DFT results

SrIn2I4 (#12), at 1 GPa by TM -> atomic volume 38.5 A^3/atom
CrIr3 (#221), +3% uniaxial strain along [111] by vdW-DF -> atomic volume 14.7 A^3/atom
Ba2LaZrO6 (#12), -0.8% uniaxial strain along [010] by DFT-r2SCAN -> atomic volume 16.8 A^3/atom
platinum monogermanide (#166) by DFT-PBEsol -> atomic volume 17.3 A^3/atom [experimental value: PtGe (Pnma): volume 16.14 Å³/atom (diffraction)]
barium aluminum oxide (#182), +3% uniaxial strain along [0001] by rigid-ion Morse (force field) -> atomic volume 15.0 A^3/atom [experimental value: unstrained BaAl2O4 (P6322): volume 14.82 Å³/atom (diffraction)]
Hg4SSe2Te (#121) by HISS+SOC -> atomic volume 28.9 A^3/atom
BaGaSi (#47) by DFT-PBEsol -> atomic volume 25.8 A^3/atom
GST-124 (#160), +2% biaxial strain in the (0001) plane by vdW-DF3-opt2 -> atomic volume 32.3 A^3/atom
Ti4MgC2P (#187) by PET-OMat-S (machine-learned potential) -> atomic volume 14.1 A^3/atom
TiGeN2O (#9) by DFT-HSE06 -> atomic volume 15.3 A^3/atom
SrLaBiS (#160) by TM -> atomic volume 31.7 A^3/atom
La2Zr2O7 (C2/m) by DFT-PBEsol -> atomic volume 17.9 A^3/atom [experimental value: La2Zr2O7 (Fd-3m): volume 14.35 Å³/atom (diffraction)]
Ca2PtPd (#225) by PET-OMat-S (machine-learned potential) -> atomic volume 21.7 A^3/atom
AlB3As4 (#160), at 20 GPa by PET-MAD-S 1.6 (machine-learned potential) -> atomic volume 13.7 A^3/atom
HfZrCSe (#186) by DFT-PBEsol -> atomic volume 15.7 A^3/atom
KAuS3 (#15) by mBEEF -> atomic volume 30.3 A^3/atom